Q: What does DFT-HSE06 give for RbSrF3 [R-3]?
A: The formation energy is -3.50 eV/atom.

Q: What does DFT-r2SCAN give for BaTl$_2$F$_8$ [C2/m, #12]?
A: The volume is 13.8 Å³/atom.

Q: What does r2SCAN+D4 give for GeAsTe [R3m]?
A: The formation energy is -0.01 eV/atom.

Task: estimate the DFT-r2SCAN result for ferrous sulfide (FeS) [I$\bar{4}$m2, #119].
Answer: formation energy -0.50 eV/atom
As measured, FeS (phase not stated) has a formation enthalpy of -95.06 kJ/mol (298 K).

Task: estimate the DFT-r2SCAN result for Fe$_4$ZrP$_2$ [P4$_2$/mnm, #136].
Answer: formation energy -0.62 eV/atom

Task: estimate the r2SCAN+D4 result for CuLiSbO$_4$ [C2/c, #15].
Answer: density 5.35 g/cm³ and energy above competing phases 103 meV/atom

Task: estimate the DFT-PBE result for AuUSi [P$\bar{6}$m2, #187].
Answer: volume 20.7 Å³/atom
Experimentally, AuUSi (P-6m2) has a volume of 20.18 Å³/atom (diffraction).

Task: estimate the r2SCAN+rVV10 result for IrSi$_3$As$_3$ [Cm, #8].
Answer: volume 18.4 Å³/atom

Task: estimate the DFT-r2SCAN result for CuPdYCa [P4/nmm, #129].
Answer: density 5.71 g/cm³, cohesive energy 4.02 eV/atom and states at Fermi level 0.587 per eV per atom

Task: estimate the r2SCAN+rVV10 result for YBiO2I2 [P4mm].
Answer: density 6.69 g/cm³, energy above competing phases 24 meV/atom and cohesive energy 4.62 eV/atom

Task: estimate the r2SCAN+U+rVV10 result for Mn$_5$K$_2$Cl$_{12}$ [C2/m, #12].
Answer: density 2.52 g/cm³ and energy above competing phases 29 meV/atom

Q: What does HSEsol give for Fr2NaSbCl6 [P63mc]?
A: The calculated least direct gap is 4.23 eV, the calculated band gap with spin-orbit coupling is 3.87 eV, the density is 4.18 g/cm³ and the energy above competing phases is 8 meV/atom.

Q: What does DFT-r2SCAN give for ZnHgZr [P6$_3$/mmc, #194]?
A: The volume is 19.0 Å³/atom.

Task: estimate the r2SCAN+rVV10 result for europium(II) carbodiimide (EuCN$_2$) [R$\bar{3}$m, #166].
Answer: volume 16.3 Å³/atom

Task: estimate the r2SCAN+rVV10 result for elemental antimony (Sb) [P6$_3$mc, #186].
Answer: volume 33.5 Å³/atom
Measurements on Sb (R-3m) find a volume of 30.21 Å³/atom (299 K, diffraction).

Task: estimate the r2SCAN+U result for CoSbOF$_3$ [C2/m, #12].
Answer: net magnetic moment 0.00 μB/atom

Q: What does DFT-HSE06 give for Sr$_3$Li$_4$Si$_2$N$_6$ [C2/m, #12]?
A: The calculated band gap is 3.09 eV.

Q: What does r2SCAN+rVV10 give for RbFeSBr2 [Cmcm]?
A: The volume is 30.3 Å³/atom.

Q: What does DFT-r2SCAN give for MoTcN10Cl5 [Pm]?
A: The largest atomic moment is 0.74 μB, the magnetisation is 0.07 T and the size of the spin polarisation at Fermi level is 97 %.

Task: estimate the DFT-r2SCAN result for InBa$_2$SbO$_6$ [Fm$\bar{3}$m, #225].
Answer: net magnetic moment 0.00 μB/atom

Q: What does DFT-r2SCAN give for Al$_2$Cu$_2$Si [P$\bar{3}$m1, #164]?
A: The volume is 14.4 Å³/atom.

Q: What does DFT-PBE give for MgZrGe [I4/mmm]?
A: The density is 5.41 g/cm³, the energy above competing phases is 27 meV/atom, the cohesive energy is 4.35 eV/atom and the states at Fermi level is 0.43 per eV per atom.

Task: estimate the DFT-PBE result for L12 Fe3Al [Pm-3m].
Answer: density 6.64 g/cm³, energy above competing phases -35 meV/atom, cohesive energy 4.74 eV/atom and states at Fermi level 0.41 per eV per atom
In experiments on Fe3Al (Fm-3m), the density is 6.72 g/cm³.

Q: What does DFT-r2SCAN give for LISe (LiInSe$_2$) [P$\bar{3}$m1, #164]?
A: The volume is 21.8 Å³/atom.